DFT results

According to PBEsol+DMFT, CoPt6Fe5 (Cmmm) (at 10 GPa) has a largest lasting moment of a d shell in the paramagnet of 2.479 μB and a largest instantaneous moment of a d shell of 2.748 μB.
At the DFT-HSE06 level, Li10SiP2Se12 (P42mc) shows a lattice constant a of 9.201 Å, a lattice constant c of 13.26 Å, a density of 3.274 g/cm³, a mean distance to the nearest neighbour of 2.352 Å, a shortest distance from P to its first shell of neighbours of 2.191 Å and a longest distance from P to its first shell of neighbours of 2.217 Å.
At the EAM (force field) level, CoPtCu5 (Cm) (+1% biaxial strain in the (001) plane) shows a volume of 12 Å³/atom.
According to DFT (LDA), Mo2Pt2Se5Te3 (P3m1) has a density of states within about 0.4 eV of the Fermi level of 0.603 states/eV per atom.
At the MACE-MPA-0 (machine-learned potential) level, LiRuO3 (R3c) shows a volume of 10 Å³/atom.
According to DFT (LDA), MnTe2 (Cmce) (-1.6% biaxial strain in the (001) plane) has a volume of 23 Å³/atom. Experiment gives unstrained MnTe2 (Pa-3) a volume of 27.89 Å³/atom (diffraction).
At the DFT-PBEsol level, IrGe (P63mc) shows an energy of formation of 0.3 eV/atom. When IrGe (Pnma) is measured, the formation enthalpy is -66.2 kJ/mol (by direct synthesis calorimetry).
According to DFT-r2SCAN, CaVCrB6 (Imm2) has a volume of 9 Å³/atom.
According to DFT-PBEsol, TiVCr2N4 (Pmm2) (at 3 GPa) (remark: doubtful) has a volume of 9 Å³/atom.
At the DFT-PBEsol level, MgAs4O8 (P-1) (remark: doubtful: it relaxed to a cell whose proportions differ from the given one's by over 8%) shows an onset of strong absorption (10 per μm) of 2.886 eV, a reflectance at 589 nm of 17.26 %, a refractive index at 589 nm of 2.413, an extinction coefficient at 589 nm of 0.128, a refractive index at 193 nm of 2.033 and an extinction coefficient at 193 nm of 1.111.
According to rev-vdW-DF2, Lu2CCl2 (R-3m) (at 2 GPa) has a volume of 19 Å³/atom.
At the BLYP level, Ni (+1.5% uniaxial strain along [111]) shows a density of states within about 0.2 eV of the Fermi level of 1.691 states/eV per atom, a mean Fermi velocity of 2.759 10⁵ m/s, a spin polarisation near the Fermi level of -80.45 % and a largest spin moment on one atom of 0.624 μB. In experiments on unstrained Ni (Fm-3m), the ordered moment is 0.6 μB (for Ni, reduced to saturation at 0 K).